Computed values

| formula | space group | theory | volume per atom [Å³/atom] | lab value |
|---|---|---|---|---|
| bowieite (Rh2S3) | - | r²SCANh | 16 | volume = 15.54 Å³/atom (diffraction) |
| rutile ZnF2 | P4_2/mnm | RPBE | 13 | volume = 11.56 Å³/atom (diffraction) |
| eulytite-type Bi4Ge3O12 | - | r²SCAN+D4 | 15 | volume = 15.34 Å³/atom (diffraction) |
| Tl3TaS4 | I-43m | optB86b-vdW | 28 | volume = 28.20 Å³/atom (diffraction) |
| rutile SnO2 | P42/mnm | PET-MAD (a learned potential that was trained on r²SCAN), at its own relaxed structure and not DFT's | 12 | volume = 11.92 Å³/atom (diffraction) |
| CuSiO3·H2O | R-3 | optB88-vdW | 10 | volume = 9.99 Å³/atom (diffraction) |
| alpha-Cr | - | r²SCAN+D4 | 13 | volume = 11.99 Å³/atom (diffraction) |
| IrS2 | Pnma | r²SCAN0 | 16 | volume = 16.54 Å³/atom (diffraction) |